How well do first-principles methods describe K3B2Nb3O12 (P31m)?

Lattice constant c
- calculated, DFT-r2SCAN: 3.947 Å
- calculated, DFT-PBEsol: 3.923 Å
- expt.: 3.966 Å (diffraction)

Volume
- calculated, SevenNet-l3i5 (machine-learned potential): 13.91 Å³/atom
- calculated, r2SCAN+rVV10: 13.13 Å³/atom
- calculated, DFT-PBE: 13.67 Å³/atom
- calculated, r2SCANh: 13.16 Å³/atom
- calculated, DFT-r2SCAN: 13.26 Å³/atom
- calculated, DFT-PBEsol: 13.17 Å³/atom
- calculated, DFT-HSE06: 13.23 Å³/atom
- expt.: 13.16 Å³/atom (diffraction)

Lattice constant a
- calculated, DFT-PBEsol: 8.805 Å
- calculated, DFT-r2SCAN: 8.807 Å
- expt.: 8.753 Å (diffraction)